{"compound": "Sr2HfTiO6", "space_group": "Fm-3m", "method": "PBE", "mean electron mass [electron masses]": 0.65}
{"compound": "Pt6ZnSi", "space_group": "P4/mmm", "method": "MACE-MPA-0 (machine-learned potential)", "remark": "without LO-TO splitting", "top optical phonon [cm⁻¹]": 187}
{"compound": "ZrTiV2N4", "space_group": "P2/m", "system": "(001) in-plane biaxial strain of -1.2%", "method": "PBE", "remark": "doubtful", "volume [Å³ per atom]": 9.7}
{"compound": "Fe2CoNi", "space_group": "P4/mmm", "method": "PBEsol", "energy of formation [eV per atom]": 0.01}
{"compound": "KSc3VP4", "space_group": "P-43m", "system": "(001) in-plane biaxial strain of -2.4%", "method": "PET-OMat-S (machine-learned potential)", "energy relative to the unstrained cell [meV/atom]": 6.055, "mean in-plane stress, positive in tension [GPa]": -1.519}
{"compound": "MnFePtNi", "space_group": "Pmmm", "system": "+1% biaxial strain in the (100) plane", "method": "PBEsol", "remark": "not the ground state", "volume [Å³ per atom]": 12.2}
{"compound": "Sc5AlN6", "space_group": "C2/m", "method": "LAK", "calculated band gap [eV]": 0.85}
{"compound": "Ca3AsSb", "space_group": "Pm-3m", "system": "+2.4% uniaxial deformation along [110]", "method": "rSCAN", "calculated smallest direct gap [eV]": 0.760}
{"compound": "Pb2SSe", "space_group": "R-3m", "method": "LAK", "calculated band gap [eV]": 1.19, "experiment": "PbS0.5Se0.5 (alloy, Fm-3m): band gap 0.33 eV (300 K)"}
{"compound": "Cd2SeTe", "space_group": "P-4m2", "method": "PBEsol", "volume [Å³ per atom]": 31.2}
{"compound": "In2TeSe", "space_group": "R3m", "method": "PBE+D3(BJ)+SOC", "volume [Å³ per atom]": 32.1}
{"compound": "SnSi4Ge5", "space_group": "R3m", "method": "PET-OMat-S (machine-learned potential)", "elastic constant C44 [GPa]": 38.45}